Calculated properties

When cubic TiCu3LiTe4 (space group P-43m) (under biaxial strain of +3% in the (111) plane) is calculated with HSEsol+SOC, the calculated bandgap is 1.7 eV. Experiment gives unstrained TiCu3LiTe4 (P-43m) a band gap of 1.34 eV (powder, diffuse reflectance).

When monoclinic Sr6SeTe5 (space group C2/m) is calculated with r²SCAN0, the calculated bandgap is 3.3 eV.

When cubic ordered Ga0.75Al0.25 (space group Pm-3m) is calculated with GGA-PBEsol, the calculated bandgap is 0.0 eV.

We ran HSE06 on monoclinic TiSnO3 (space group P21/m) (+2.4% biaxial (010) strain at constant perpendicular cell length) and found that its calculated bandgap is 3.3 eV. Measurements on unstrained TiSnO3 (R-3) find a band gap of 1.82 eV (powder, diffuse reflectance).

We ran HSE06 on BiCuO2 (space group P63/mmc) (on the lattice of YCuO2) and found that its calculated bandgap is 1.4 eV.

We ran GGA-PBEsol on rhombohedral ordered ScTe0.5S0.5 (space group R-3m) (cell parameters taken from Y2TeS) and found that its calculated bandgap is 0.0 eV.

We ran HSE12s on scheelite LuNbO4 (space group I41/a) (+0.5% biaxial strain in the (001) plane) and found that its calculated bandgap is 5.6 eV.

When monoclinic Bi2ZrCa (space group C2/m) is calculated with LDA, the calculated bandgap is 0.0 eV.

When orthorhombic Cd3MgSeTe3 (space group Pmm2) is calculated with HSE06, the calculated bandgap is 1.7 eV.

We ran GW (G0W0@r²SCAN) on orthorhombic CaSrBaF6 (space group Imm2) and found that its calculated bandgap is 10.0 eV.

When BeCd3Se4 (space group P-43m) is calculated with MS2, the calculated bandgap is 1.5 eV.

We ran r²SCAN+SOC on tetragonal Al4Ir5Hf (space group P4/mmm) and found that its calculated bandgap is 0.0 eV.

We ran r²SCAN+rVV10 on cubic In4CdMgO8 (space group F-43m) and found that its calculated bandgap is 2.0 eV.

When tetragonal Bi2LaO4Br (space group P4/mmm) (-0.8% strain applied along the [100] axis) is calculated with GGA-PBEsol, the calculated bandgap is 1.1 eV.

We ran LDA on tetragonal Cd3La2Ca (space group P4/mmm) (cell parameters taken from CaLa2Zn3) and found that its calculated bandgap is 0.0 eV.

We ran TASK on rhombohedral In7P2Sb5 (space group R3m) and found that its calculated bandgap is 0.0 eV.

When rhombohedral TiGa2MgO6 (space group R3) is calculated with r²SCAN, the calculated bandgap is 3.8 eV.

We ran HISS on monoclinic TiHfSe2Te2 (space group Pm) (+1.5% biaxial (100) strain at constant perpendicular cell length) (remark: doubtful) and found that its calculated bandgap is 0.3 eV.

We ran HISS on orthorhombic SiO2 (space group Ibam) and found that its calculated bandgap is 8.7 eV. In experiments on SiO2 (phase not stated), the band gap is 9.0 eV (indirect).

We ran HSE06 on half-Heusler NbIrGe (space group F-43m) (-1.5% uniaxial strain along [111]) and found that its calculated bandgap is 1.3 eV.

When tetragonal BSi2As (space group I-42d) (under biaxial strain of +1% in the (100) plane) is calculated with r²SCAN+SOC, the calculated bandgap is 0.2 eV.

We ran DD-RSH-CAM on trigonal Al5BN6 (space group P31m) (+3% strain applied along the [0001] axis) and found that its calculated bandgap is 6.6 eV.

We ran rVV10 on monoclinic PtSeS (space group P2/m) (remark: doubtful: the gap is so narrow that the bands may be crossed or inverted) and found that its calculated bandgap is 0.1 eV.

We ran HSE06 on SrZnO2 (space group R-3m) (+1% biaxial strain in the (10-10) plane) and found that its calculated bandgap is 3.8 eV. Measurements on SrZnO2 (Pnma) find a band gap of 3.95 eV (nanostructure, optical absorption edge).

We ran vdW-DF-cx on orthorhombic Sn2Fe (space group Fmmm) and found that its calculated bandgap is 0.0 eV.

When SrMg2PAs (space group Cm) is calculated with MS1, the calculated bandgap is 1.8 eV.

When orthorhombic Pd2Nb5Hf (space group Immm) (under biaxial strain of -2% in the (100) plane) is calculated with HSE06, the calculated bandgap is 0.0 eV.

When hexagonal AgMgBa (space group P-6m2) is calculated with GGA-PBEsol, the calculated bandgap is 0.0 eV.

When AgAlO2 (space group P63/mmc) is calculated with AM05, the calculated bandgap is 1.5 eV. In experiments on AgAlO2 (β, cristobalite type), the band gap is 2.83 eV.

When tetragonal RhSrGe2Si (space group I4mm) is calculated with HSE06, the calculated bandgap is 0.0 eV.

When monoclinic InCuCd2Se4 (space group Cm) is calculated with HSE06, the calculated bandgap is 0.7 eV. In experiments on InCuCd2Se4 (alloy, F-43m), the band gap is 1.05 eV.

We ran BEEF-vdW on trigonal PdPtTe3S (space group P3m1) and found that its calculated bandgap is 0.0 eV.